DFT results

ordered RuGe0.5Si0.5 (Pmn21, orthorhombic)
functional: r2SCAN
D(E) averaged from about 0.2 eV below to about 0.2 eV above EF: 0.714 states/eV per atom

HfN4Si2 (Cc, monoclinic)
functional: PBEsol
remark: doubtful: it includes the strain energy of another functional's geometry
formation energy: -1.28 eV per atom

B7N8Sc (Cm, monoclinic), uniaxial strain ε = +2% along [010]
functional: SevenNet-0+D3(BJ) (machine-learned potential)
volume per atom: 9.4 A^3/atom

HfCoNi2Si4 (Pm), at 5 GPa
functional: PBEsol
D(E) averaged from about 0.2 eV below to about 0.2 eV above EF: 0.442 states/eV per atom

RbZn2AsS (I-4m2)
functional: PBE
minimum optical phonon frequency ω_min at the Γ point (imaginary modes negative): 34.76 cm^-1

Cr2FeKO8 (C2/m, monoclinic), +2% equibiaxial strain in (001)
functional: PBE
volume per atom: 16.5 A^3/atom

GaSb-I
functional: HSE06
calculated bandgap: 0.26 eV
experiment: band gap = 0.7 eV (sphalerite)

Cd2InO2P (I4/mmm, tetragonal)
functional: MACE-MPA-0 (machine-learned potential)
volume per atom: 17.8 A^3/atom

AgCuHf4 (C2/m, monoclinic), -3% [001] uniaxial strain, lateral dimensions fixed
functional: MACE-MPA-0 (machine-learned potential)
strain energy: 11.99 meV/atom
stress along the uniaxial loading direction (positive for tension): -6.598 GPa

AgCuAl2 (Cm), +1.6% uniaxial strain along [001], other dimensions held
functional: vdW-DF
D(E) averaged from about 0.2 eV below to about 0.2 eV above EF: 0.342 states/eV per atom
mean carrier speed at the Fermi energy: 10.15 10⁵ m/s

Al2O6SrZr (I-42m, tetragonal)
functional: r2SCAN
formation energy: -3.35 eV per atom

Al4SSe2Te (P3m1, trigonal)
functional: PET-OMat-S+D3(BJ) (machine-learned potential)
Hill-averaged shear modulus GH: 15.95 GPa
Hill Young's modulus EH: 40.28 GPa
c11: 88.67 GPa
c12: 20.92 GPa
c13: 9.01 GPa
c33: 32.65 GPa

S2Se2SnZr, 2D form
functional: PBEsol
remark: doubtful
WF: 5.97 eV

MoNbS8W2 (Pmm2, orthorhombic), biaxially strained by +2% in the (010) plane, cell otherwise fixed
functional: PBE+D3(BJ)
average nearest-neighbor distance: 2.422 Å
minimum distance from S to its nearest neighbors: 2.412 Å
maximum first-shell bond length around sulfur: 2.469 Å

ordered Ga1.5Al0.5O3 (Cm, monoclinic), uniaxial strain ε = -2% along [010]
functional: PBEsol
lattice parameter a: 12.27 Å
b: 2.946 Å
unit cell dimension c: 5.773 Å
density ρ: 5.444 g cm⁻³
average nearest-neighbor distance: 1.855 Å
minimum distance from Ga to its nearest neighbors: 1.830 Å

Ag5Sb (R32, rhombohedral)
functional: PBEsol
calculated bandgap: 0.00 eV

GaIn2O6Y (R3, rhombohedral), uniaxial strain ε = -1% along [1-100]
functional: HSE06
calculated smallest valence-to-conduction band gap at the same k-point: 3.686 eV

C2MoV (R-3m, rhombohedral)
functional: PET-OMat-S (machine-learned potential)
Hill-averaged shear modulus GH: 183.6 GPa
Hill Young's modulus EH: 454.1 GPa
c11: 521.2 GPa
c12: 152.4 GPa
c13: 185.0 GPa
c33: 502.4 GPa

Ge4Ni2PdPt (Pm, monoclinic), -1% equibiaxial strain in (001)
functional: PBEsol
remark: doubtful: the average over energy may be far from the value at the Fermi level itself, and can even change the other way
D(E) averaged from about 0.2 eV below to about 0.2 eV above EF: 0.301 states/eV per atom

B2O12Rb3V3 (P31m, trigonal)
functional: PBE+U
maximum spin magnetic moment on a single atom: 0.000 Bohr magnetons

In4S2SeTe (P3m1, trigonal)
functional: MACE-MPA-0+D3(BJ) (machine-learned potential)
volume per atom: 29.4 A^3/atom

NaLiNb2O6 (R3), -3.6% biaxial strain in the (0001) plane
functional: PBEsol
remark: doubtful
mh* (harmonic average over directions): 2.323 mₑ

AlBN2 (R3m, rhombohedral), uniaxial strain ε = -0.5% along [0001]
functional: PBEsol
static k value: 10.1

In3GaSe3S (P3m1), -2% biaxial strain in the (0001) plane
functional: rVV10
average electron effective mass: 0.08 mₑ

beta-brass (CuZn)
functional: PBE
density ρ: 8.180 g cm⁻³
average nearest-neighbor distance: 2.571 Å
lattice parameter a: 2.969 Å
mean Cu-site bond distance (CN = 8): 2.571 Å
experiment: density = 8.32 g/cm³ (zhanghengite, calculated from X-ray cell), a = 2.94 Å (β-brass, CsCl type, 298 K)

simple cubic Sb, external pressure of 2 GPa
functional: r2SCAN
lattice parameter a: 3.054 Å
density ρ: 7.096 g cm⁻³
average nearest-neighbor distance: 3.054 Å
minimum distance from Sb to its nearest neighbors: 3.054 Å
maximum first-shell bond length around antimony: 3.054 Å
volume strain εV: -3.154 %
experiment: Sb (Pm-3m) at ambient pressure: a = 3.16 Å (diffraction); Sb (α, R-3m) at ambient pressure: density = 6.68 g/cm³

tetragonal FeS
functional: r2SCAN+rVV10
D(E) averaged from about 0.2 eV below to about 0.2 eV above EF: 0.455 states/eV per atom
mean carrier speed at the Fermi energy: 3.517 10⁵ m/s

Li2O2Pd (Immm, orthorhombic), uniaxial strain ε = -2.25% along [010]
functional: PBE0@PBE
calculated smallest valence-to-conduction band gap at the same k-point: 4.502 eV

cinnabar-type HgSe
functional: GLLB-SC
calculated smallest valence-to-conduction band gap at the same k-point: 1.853 eV
experiment: HgSe (F-43m): band gap = 0.0 eV (zero-gap material)

HgSSeZn (R3m, rhombohedral), uniaxial strain ε = -2.4% along [0001]
functional: PBEsol
mean transverse strain ε_trans: 0.868 %

As7Pd9V5 (Amm2, orthorhombic)
functional: PBE
maximum spin magnetic moment on a single atom: 1.670 Bohr magnetons

Al2LaO6Y (R32, rhombohedral)
functional: LDA
average electron effective mass: 1.25 mₑ